Simulation summary

According to PBE0, EuBeF4 (space group I41/a) has a band gap by PBE0 of 4.63 eV.
Experiment gives Ca2Sn (Pnma) a band gap of 0.9 eV (298 K, from conductivity slope or optical absorption edge, not stated which). At the PBE0 level, antifluorite Ca2Sn shows a band gap by PBE0 of 1.66 eV.
According to PBE0, AlLiS4Zn2 (space group No. 121) has a band gap by PBE0 of 4.81 eV.
At the PBE0 level, MnO3Se (space group No. 148) shows a band gap by PBE0 of 4.91 eV.
According to PBE0, Sr5(PO4)3Br (space group P63/m) has a band gap by PBE0 of 7.43 eV.
According to PBE0, CaN4Si2Sr (space group No. 4) has a band gap by PBE0 of 5.64 eV.
At the PBE0 level, alpha-HfSe3Sr shows a band gap by PBE0 of 1.54 eV.
At the PBE0 level, Cl4Li2Mn (space group No. 227) shows a band gap by PBE0 of 6.57 eV.
According to PBE0, Ac2MgO6Si (space group No. 186) has a band gap by PBE0 of 6.58 eV.
According to PBE0, perovskite CaH3Rb has a band gap by PBE0 of 5.19 eV.
Measurements on SiO2 (phase not stated) find a band gap of 9.0 eV (300 K). According to PBE0, SiO2 (space group Cmc21) has a band gap by PBE0 of 8.40 eV.
At the PBE0 level, Rb3FeO5 (space group I4/mcm) shows a band gap by PBE0 of 3.55 eV.
At the PBE0 level, Fe2MnN4Si (space group No. 5) shows a band gap by PBE0 of 2.81 eV.
At the PBE0 level, LiMnO2 (space group I41/a) shows a band gap by PBE0 of 3.72 eV.
Experimentally, BLiO2 (P21/c) has an optical gap of 7.56 eV (vacuum-UV transmission cutoff). According to PBE0, BLiO2 (space group No. 14) has a band gap by PBE0 of 8.16 eV.